Calculated properties

DFT-r2SCAN gives Zr₃InN (Pm3̄m) a calculated bandgap of 0.00 eV. In the lab, unstrained C16H11ClO (P1) shows a volume of 10.22 Å³/atom (100 K, diffraction). PET-MAD-S 1.6+D3(BJ) (machine-learned potential) gives C₁₆H₁₁ClO (P1) (-1% (001) biaxial strain) a cell volume per atom of 10.0 Å³/atom. vdW-DF-cx predicts that Ag₇Cu (Pmmm) (remark: doubtful: it includes the strain energy of another functional's geometry) has an energy per atom referenced to the P4/mmm structure of 11.80 meV per atom. HSE06+D3(BJ) predicts that Hf2NbSe2Te4 (P3m1) has a calculated bandgap of 0.00 eV. BEEF-vdW gives Mn7Ni (Pmmm) (remark: doubtful: it includes the strain energy of another functional's geometry) a formation energy per atom of 0.09 eV/atom. Experimentally, unstrained SiO2 (quartz, P3121) has a band gap of 9.0 eV (approximate). DD-r²SCANH predicts that low quartz (SiO₂) (under +1.5% shear between [0001] and [112̄0]) has a calculated bandgap of 10.30 eV. DFT-PBEsol predicts that orthorhombic CsPbBr3 (Pnma) (+2% uniaxial strain along [001], other dimensions held) has an energy difference ΔE with respect to the unstrained lattice of 0.967 meV per atom and a σ_uniaxial (tensile > 0) of 0.424 GPa. DD-PBE0 predicts that LaYO₃ (R3̄) ((112̄0) in-plane biaxial strain of +1.5%, no out-of-plane cell relaxation) has a calculated minimum direct energy gap of 6.596 eV. B3LYP predicts that InAl₂GaAs₂Bi₂ (Cm) (lattice fixed to that of InAl₂GaAs₂Sb₂) has a strong optical absorption onset E_onset at 10 μm⁻¹ of 2.242 eV, an optical reflectivity at a wavelength of 589 nm of 35.22 %, a RI at 589 nm of 3.881, an extinction coefficient at 589 nm of 0.375, a RI at 193 nm of 1.328 and an extinction coefficient at 193 nm of 2.729. GW (G0W0 from r²SCAN) gives Li₂HfF₆ (P3̄1m) a calculated bandgap of 12.12 eV. DFT-PBEsol gives Nb₃TiB₂Sn₂ (P3m1) (lattice fixed to that of Nb₃TiC₂Sn₂) a second-order elastic constant C33 of 307.0 GPa, a second-order elastic constant C44 of 139.9 GPa, a Poisson's ratio (Voigt–Reuss–Hill average) of 0.276, a longitudinal wave velocity of the polycrystalline aggregate of 6.299 km s⁻¹, a polycrystalline shear wave velocity of 3.505 km s⁻¹ and a θ_D from elastic constants of 468.3 K. DFT-r2SCAN gives Hg₃PbTe₄ (Pm3̄m) a unit-cell edge length a of 6.215 Å, a density ρ of 9.128 g cm⁻³ and a ⟨d_NN⟩ of 3.107 Å. BLYP gives Cs₂InH₅ (P4/mmm) (+1% [110] uniaxial strain) a directionally averaged hole effective mass (harmonic mean) of 0.866 m_e. DFT (LDA) predicts that Y2PN2 (I4/mmm) (remark: without LO-TO splitting) has a maximum zone-center phonon frequency (no LO-TO splitting) of 542 cm-1. PET-OMat-S (machine-learned potential) gives SrPbO₃ (R3̄c) a wavenumber of the lowest-lying optical phonon at the Brillouin zone centre (negative if imaginary) of -75.19 cm-1. rMS-RPBEl predicts that Hf₂Co₇ (C2/m) (remark: doubtful: it includes the strain energy of another functional's geometry) has a formation energy per atom of -0.26 eV/atom.